Simulation summary

[GFN1-xTB (tight binding)] CGe4Si11 (Cm), neutral silicon vacancy (site 4 of 11), 32-atom supercell: density of states within about 0.4 eV of the Fermi level = 0.253 states/eV per atom
[HSE06] ScHfRhZn (F-43m), Ag substituting for Rh, 1 in 8: density of states within about 0.4 eV of the Fermi level = 0.439 states/eV per atom
[r2SCAN+SOC] CaGaIn6 (P4/mmm), neutral indium vacancy (site 2 of 2), 32-atom supercell: density of states within about 0.4 eV of the Fermi level = 0.448 states/eV per atom
[PBEsol] AlCu3 (Pm-3n), germanium substituting for aluminum, sublattice concentration 1/8: density of states within about 0.4 eV of the Fermi level = 0.247 states/eV per atom
[PBEsol] L12 NbRu3 (Pm-3m), platinum substituting for ruthenium, sublattice concentration 1/24: density of states within about 0.4 eV of the Fermi level = 1.038 states/eV per atom
[PBEsol] Fe4O11Sr4 (Cmmm) (remark: not the ground state): density of states within about 0.4 eV of the Fermi level = 0.403 states/eV per atom, spin polarisation near the Fermi level = -38.49 %, largest spin moment on one atom = 2.797 μB; vs expt.: ordered moment = 3.55 μB (for Fe, the largest, as the other Fe site stays paramagnetic)
[r²SCAN] InPd5Se (P4/mmm), sulfur substituting for selenium, sublattice concentration 1/4: density of states within about 0.4 eV of the Fermi level = 0.405 states/eV per atom
[HISS] CuNi3Y2 (P6_3/mmc), neutral nickel vacancy, 36-atom supercell: density of states within about 0.4 eV of the Fermi level = 0.390 states/eV per atom
[MS-PBEl] TiCoNiZn (F-43m), neutral Ti-on-Co antisite, 32-atom cell (remark: doubtful): density of states within about 0.4 eV of the Fermi level = 0.409 states/eV per atom, spin polarisation near the Fermi level = 43.31 %, net spin moment of the cell = 9.123 μB, largest spin moment on one atom = 1.247 μB
[LDA] Ag3InSn2 (Cmcm): density of states within about 0.4 eV of the Fermi level = 0.342 states/eV per atom
[HSE06] Ag2BaGa2Mg2 (R-3m), aluminum substituting for gallium, sublattice concentration 1/8: density of states within about 0.4 eV of the Fermi level = 0.457 states/eV per atom
[optB88-vdW] HfS2SnTe2 (P3m1), neutral tin-on-hafnium antisite, 24-atom supercell: density of states within about 0.4 eV of the Fermi level = 0.354 states/eV per atom
[AM05] NiAs-type AlP (P63/mmc), Rh substituting for Al, 1 in 24: density of states within about 0.4 eV of the Fermi level = 0.176 states/eV per atom
[rev-vdW-DF2] L11 PdAg (R-3m): density of states within about 0.4 eV of the Fermi level = 0.495 states/eV per atom
[HSE06] ordered Hf0.5Zr0.5NbSn (I4mm), aluminum substituting for tin (next to 4 Hf, 4 Nb and 1 Zr), sublattice concentration 1/10: density of states within about 0.4 eV of the Fermi level = 0.479 states/eV per atom
[r²SCAN] LiTiFePt (F-43m), Sc substituting for Ti, 1 in 8 (remark: doubtful): density of states within about 0.4 eV of the Fermi level = 0.695 states/eV per atom, spin polarisation near the Fermi level = -41.69 %, net spin moment of the cell = 10.95 μB, largest spin moment on one atom = 2.437 μB
[HSE06] HfO8Ti2W (C2/m), neutral lithium interstitial, 36-atom supercell: density of states within about 0.4 eV of the Fermi level = 0.103 states/eV per atom, spin polarisation near the Fermi level = 99.32 %, net spin moment of the cell = 7 μB, largest spin moment on one atom = 0.805 μB
[r²SCAN] HfN7NbZr5 (R3m), neutral zirconium vacancy (site 5 of 5), 42-atom supercell: density of states within about 0.4 eV of the Fermi level = 0.315 states/eV per atom
[r²SCAN] Ge4Sn3 (P-1), thallium substituting for tin (site 3 of 3), sublattice concentration 1/12: density of states within about 0.4 eV of the Fermi level = 0.122 states/eV per atom
[TM] Ni13Au3 (Amm2), Pt substituting for Au (next to 2 Au and 10 Ni), 1 in 6: density of states within about 0.4 eV of the Fermi level = 1.298 states/eV per atom, net spin moment of the cell = 16.83 μB, largest spin moment on one atom = 0.728 μB
[BEEF-vdW] CHf2N5Zr4 (Pmmm), arsenic substituting for nitrogen (site 1 of 3), sublattice concentration 1/20: density of states within about 0.4 eV of the Fermi level = 0.320 states/eV per atom
[r²SCAN] Ge2SbZr5 (Fmmm), neutral antimony-on-germanium antisite, 32-atom supercell: density of states within about 0.4 eV of the Fermi level = 0.778 states/eV per atom
[mBEEF] ordered W1.5Mo1.5Ni (P4mm): density of states within about 0.4 eV of the Fermi level = 0.835 states/eV per atom
[SG4] Au2IrSc (P4/mmm): density of states within about 0.4 eV of the Fermi level = 0.198 states/eV per atom